| Formula | Symmetry | Method | Volume [Å³/atom] | experiment |
|---|---|---|---|---|
| B2 PbTe | - | PBE | 31.9 | PbTe (Fm-3m): volume 33.73 Å³/atom (diffraction) |
| tetragonal ordered In0.8Ga0.2Bi | I-4m2 | LDA | 35.4 | - |